TaRu3 [I4/mmm] by r2SCAN+SOC -> formation energy from the elements -0.15 eV per atom
ordered CuSn0.5Si0.5O3 [Pmm2] by PBEsol+SOC (remark: not the ground state) -> largest atomic spin magnetic moment 0.582 Bohr magnetons, highest atom-resolved orbital moment m_L in absolute value 0.050 Bohr magnetons
EuSc2O4I [P4/mmm] by MACE-MPA-0 (machine-learned potential) -> lowest zone-center optical phonon frequency (negative if imaginary) -51.82 cm^-1
W5Mo4 [I4/mmm], -3% biaxial strain in the (100) plane by PET-OMAD-S (machine-learned potential) (remark: without LO-TO splitting) -> highest Γ-point phonon frequency 265 cm^-1
Ag2HgSiS2Se2 [Fmm2] by GGA-PBEsol (remark: without LO-TO splitting) -> highest Γ-point phonon frequency 465 cm^-1
SrS2 [I4/mcm], at 3 GPa by HSE06+BSE -> refractive index at 589 nm including excitonic effects 2.491
Mn2Ga2Ge [P-3m1] by SevenNet-0 (machine-learned potential) -> modulus of rigidity (Hill average) 20.76 GPa, aggregate Young's modulus Y (VRH) 57.62 GPa, elastic modulus C11 120.3 GPa, elastic modulus C12 77.11 GPa, elastic modulus C13 55.90 GPa, elastic modulus C33 149.9 GPa
ordered Sn0.5Ge0.5S0.25Te0.5Se0.25 [Pm] by rVV10 -> theoretical E_g 0.48 eV
tetragonal CsO2 by r2SCAN+SOC -> volume 23.0 A^3/atom [experiment: volume 24.55 Å³/atom (diffraction)]
Be2F3I [Cm] by HSE06+D3 -> theoretical E_g 6.08 eV
LiYCl4 [C2/m], -1% uniaxial strain along [010] by PET-OMat-S+D3(BJ) (machine-learned potential) (remark: without LO-TO splitting) -> highest Γ-point phonon frequency 311 cm^-1
Ga3P2As [Imm2] by HSE12s -> theoretical E_g 2.11 eV
TaAu [P4/nmm], +1.2% uniaxial strain along [100] by MN12-L -> theoretical E_g 0.00 eV
Ga2Al4P3As3 [P-4m2] by PET-MAD-S 1.6+D3(BJ) (machine-learned potential) -> B_0 74 GPa
3R-MoSe2, -3% uniaxial strain along [11-20] by r2SCAN+D3(BJ) -> strain energy E_s 10.86 meV per atom, uniaxial stress σ (positive in tension) -5.835 GPa
Zr6InZn [Pm-3] by r²SCAN -> ρ(300 K) 29.4 μΩ·cm
TiNi2Si [P63/mmc], on the lattice of ScNi2Si by r²SCAN -> phonon-limited basal-plane resistivity at 300 K 46.09 μΩ·cm, e-ph resistivity at 300 K (I ∥ c) 171.9 μΩ·cm, λ_e-ph 0.696, electronic mean free path at T = 300 K 3.973 nm
Zn2SeTe [P3m1] by HSE -> conduction-band effective mass 0.14 m0
Y2ZrNiCu2Al3 [Amm2] by GGA-PBEsol (remark: without LO-TO splitting) -> highest Γ-point phonon frequency 311 cm^-1
GaAlNAs [P3m1], at 3 GPa by GGA-PBEsol -> DOS near E_F (about ±0.2 eV) 0.146 states/eV per atom, unscreened plasma energy averaged over polarisation directions 2.700 eV, ω_p (basal plane) 2.946 eV, c-axis Drude plasma frequency 2.124 eV, (ρλ)_avg over directions 39.67 10⁻¹⁶ Ω m², in-plane ρλ product 32.02 10⁻¹⁶ Ω m²
Y3GeC [Pm-3m] by r²SCAN -> volume 22.3 A^3/atom
ordered In0.5Al1.5NAs [P3m1], on the lattice of GaAl3N2As2 by GGA-PBEsol -> DOS near E_F (about ±0.2 eV) 0.104 states/eV per atom
β-cristobalite SiO2 [I-42d], +2.4% shear strain between [110] and [001] by HSE -> theoretical E_g 7.68 eV [experiment: unstrained SiO2 (α-quartz, P3121): band gap 8.9 eV]
Sr2PtAuZn2Si4 [C222] by HSE -> volume 18.8 A^3/atom